Formula; Space group; experiment; Method; Remark; Average volume per atom [A^3/atom]
BaSrLaFeO6; F-43m, No. 216; -; HSE06 hybrid DFT; not the ground state; 14.4
La2CuSn6; Amm2, No. 38; -; r2SCAN+SOC; -; 27.0
InAl3As2P2; Pmm2; -; r2SCAN meta-GGA; -; 22.8
ZnAs4; P21/c, No. 14; -; r2SCAN meta-GGA; -; 22.0
MoWSi2Ge2; Cmmm, No. 65; -; GGA-PBEsol; -; 14.1
GaGeTe3; P-31m, No. 162; -; SCAN+rVV10; -; 29.9
PbGe3Te12; I4/mmm, No. 139; -; r2SCAN meta-GGA; -; 30.8
molybdenum dioxide; Fm-3m, No. 225; MoO2 (P21/c): volume 10.83 Å³/atom (diffraction); HSE06 hybrid DFT; -; 9.8
TiNi4Cu3; I4/mmm; -; PET-OMat-S (machine-learned potential); -; 11.6
Mn5Fe; P-6m2, No. 187; -; MEAM (force field); -; 12.5
Ti3TaRu4; P4/mmm, No. 123; -; PET-MAD-S 1.6 (machine-learned potential); -; 14.9
rock-salt hafnium carbide; -; -; MACE-MPA-0 (machine-learned potential); -; 12.6
VMo3Ru12; Imm2, No. 44; -; GGA-PBEsol; -; 13.7
Ta3Si5Ge; C2, No. 5; -; PET-OMat-S (machine-learned potential); -; 15.0
SrPb2Te2Se; Immm, No. 71; -; PET-MAD-S 1.6 (machine-learned potential); -; 33.8
CuFeSb; R3m, No. 160; -; r2SCAN meta-GGA; -; 16.7
Lu3Ru2Al; P4/mmm, No. 123; -; r2SCAN meta-GGA; -; 19.5
Ca5As4P4; C2/m, No. 12; -; r2SCAN+D3(BJ); -; 23.4
Sc10Bi5Sb3Te2; Amm2, No. 38; -; PET-OMat-S (machine-learned potential); -; 26.5
Zn4S3Se; Cm, No. 8; -; Stillinger-Weber (force field); -; 20.6
Ti2CoPd; P4/mmm, No. 123; -; GGA-PBEsol; -; 13.8
Hf4CN3; P-3m1, No. 164; -; MACE-MPA-0 (machine-learned potential); -; 12.0
IrPdNi4Ge4Si2; I4mm, No. 107; -; r2SCAN meta-GGA; -; 13.8
PbGe2F6; C2/m, No. 12; -; DFT-LDA; -; 15.5